First-principles data

- ordered Ge<sub>2.5</sub>Si<sub>0.5</sub>C (No. 160), biaxially strained by -2% in the (0001) plane: r2SCAN D(E) averaged from about 0.2 eV below to about 0.2 eV above E<sub>F</sub> 0.129 states/eV per atom
- lutetium(III) nitride (LuN) (No. 225): PBE+D3(BJ) calculated band gap E<sub>g</sub> 0.00 eV; vs measured: band gap 1.6 eV (rock-salt)
- Cs<sub>4</sub>WTeO<sub>6</sub> (No. 143), [1-100], [11-20] shear strain component = +6.75%: B3LYP calculated smallest valence-to-conduction band gap at the same k-point 3.869 eV
- PdZnAl (F-43m): PBEsol softest optical mode frequency at q = 0 (negative if unstable) 182.6 cm⁻¹
- ordered Cd<sub>0.5</sub>Zn<sub>0.5</sub>S (No. 115), biaxially strained by -0.5% in the (110) plane: GLLB-SC calculated band gap E<sub>g</sub> 2.62 eV
- Co<sub>5</sub>Pd<sub>3</sub> (No. 12), -1.5% uniaxial deformation along [010]: PET-OMat-S (machine-learned potential) E(ε) − E(0) 2.146 meV/atom, uniaxial tensile stress (negative in compression) -3.728 GPa
- ε-Ag<sub>3</sub>Sn, +1.6% uniaxial deformation along [001]: PBE lattice parameter a 4.874 Å, unit-cell parameter b 6.027 Å, lattice parameter c 5.303 Å, ρ 9.431 g/cm³, mean NN distance 2.989 Å, shortest Sn–neighbor distance in the first coordination shell 3.006 Å; vs measured: Ag3Sn (Pmmn): a = 4.78, b = 5.968, c = 5.184 Å (diffraction, on the paper's own axes); unstrained Ag3Sn (Cu3Ti type (oP8), Pmmn): density 9.93 g/cm³
- MgZn<sub>5</sub>O<sub>6</sub> (No. 21), +1.5% uniaxial deformation along [001]: rigid-ion Morse (force field) cell volume per atom 11.7 Å³/atom
- CaCu5-type LaCo5 (P6/mmm): r2SCAN magnetic moment per atom 1.28 μB/atom; vs measured: net moment 1.41 μB/atom (at 4.2 K, by magnetisation measurements)
- Au<sub>2</sub>AgPd (No. 187): r2SCAN D(E) averaged from about 0.2 eV below to about 0.2 eV above E<sub>F</sub> 0.370 states/eV per atom, average electron speed at the Fermi level 8.680 10⁵ m/s
- MgHg2ZnS4 (Pmm2): HSE06@PBE calculated smallest valence-to-conduction band gap at the same k-point 1.609 eV
- Li<sub>2</sub>CuBi (No. 225), pressure: 8 GPa: PBEsol cell volume per atom 14.4 Å³/atom
- ordered Sb<sub>0.5</sub>P<sub>1.5</sub>Al (No. 156): MACE-MPA-0 (machine-learned potential) (remark: without LO-TO splitting) ω<sub>max</sub>(Γ) 412 cm⁻¹
- vanadium hemicarbide (V<sub>2</sub>C) (No. 227): GFN1-xTB (tight binding) (remark: doubtful: the cell is unstable against strain in DFT) Hill shear modulus 42.77 GPa, VRH Young's modulus 115.3 GPa, C<sub>11</sub> 175.9 GPa, C<sub>12</sub> 101.4 GPa, C<sub>44</sub> 46.89 GPa
- RuMo<sub>3</sub>Si<sub>8</sub> (No. 65), -1% uniaxial deformation along [010]: PBE D(E) averaged from about 0.4 eV below to about 0.4 eV above E<sub>F</sub> 0.323 states/eV per atom
- fcc nickel, [110], [001] shear strain component = +1.5%: PBE calculated band gap E<sub>g</sub> 0.00 eV; vs measured: unstrained Ni (Fm-3m): band gap 0 eV (a metal, no gap)
- Mg2SeSO8 (Amm2): PBEsol cell volume per atom 11.7 Å³/atom
- ordered K<sub>0.5</sub>Rb<sub>0.5</sub>H (No. 123): r2SCAN C<sub>13</sub> -2.76 GPa, C<sub>33</sub> 54.01 GPa, C<sub>44</sub> 5.19 GPa, VRH Poisson's ratio 0.214, speed of sound (longitudinal, polycrystalline) 3.541 km/s, polycrystalline transverse sound velocity 2.135 km/s
- copper difluoride (CuF<sub>2</sub>), sheet: HSEsol highest spin moment of any atom 0.803 Bohr magnetons
- zinc-blende cadmium monosulfide: LDA calculated band gap E<sub>g</sub> 0.94 eV; vs measured: band gap 2.4 eV (zincblende, 300 K, direct)
- CoFe (No. 13): PBEsol D(E) averaged from about 0.2 eV below to about 0.2 eV above E<sub>F</sub> 0.940 states/eV per atom, spin polarization around the Fermi energy -63.64 %, highest spin moment of any atom 2.595 Bohr magnetons; vs measured: CoFe (CuZn type, Pm-3m): ordered moment 3 μB (for Fe, ordered state)
- Lu2TaPO8 (Cm): PBE ρ 8.223 g/cm³, mean NN distance 1.878 Å, lattice parameter a 14.80 Å, unit-cell parameter b 3.694 Å, lattice parameter c 5.107 Å, lattice angle β of the conventional cell 93.66 °
- ordered Hg<sub>0.25</sub>Zn<sub>0.75</sub>S (No. 156): PET-OMat-S+D3(BJ) (machine-learned potential) softest optical mode frequency at q = 0 (negative if unstable) 31.05 cm⁻¹
- ordered SnZr<sub>0.5</sub>Ti<sub>0.5</sub>O<sub>3</sub> (No. 99): r2SCAN directionally averaged hole effective mass (harmonic mean) 0.519 mₑ, relative energy vs. the Pmm2 polymorph -8.53 meV/atom